With CHGNet 0.3.0 (machine-learned potential), we obtain for BaMoV2O8 (P-3m1) (remark: without LO-TO splitting) a top zone-centre optical mode of 852 cm⁻¹.

With PET-OMat-S+D3(BJ) (machine-learned potential), we obtain for CH₆F₆N₃As (R-3m, #166) (at p = 6 GPa) (remark: without LO-TO splitting) a top zone-centre optical mode of 3643 cm⁻¹.

With PBEsol, we obtain for In₃PAs₂ (P4/mmm, #123) (remark: doubtful: the cell's symmetry or starting geometry may have kept it from a lower structure; without LO-TO splitting) a top zone-centre optical mode of 136 cm⁻¹.

Calculations on Ca₂PdAu₃Al₂ (P3m1, #156) with MACE-MPA-0 (machine-learned potential) (remark: without LO-TO splitting) yield a top zone-centre optical mode of 246 cm⁻¹.

With SevenNet-0 (machine-learned potential), we obtain for Hf₂InN (P6₃/mmc, #194) (remark: without LO-TO splitting) a top zone-centre optical mode of 420 cm⁻¹.

Calculations on a 2D form of thallium(I) oxide with optB88-vdW (remark: without LO-TO splitting) yield a top zone-centre optical mode of 385 cm⁻¹.

Calculations on Nb₃Co₂Mo₂ (R-3m, #166) with PET-OMat-S (machine-learned potential) (remark: without LO-TO splitting) yield a top zone-centre optical mode of 250 cm⁻¹.

With PBEsol, we obtain for calcium carbide (I4/mmm, #139) (at p = 8 GPa) (remark: without LO-TO splitting) a top zone-centre optical mode of 1882 cm⁻¹. Measurements on CaC2 (I4/mmm) at ambient pressure find a highest zone-centre phonon of 1858 cm⁻¹ (Raman).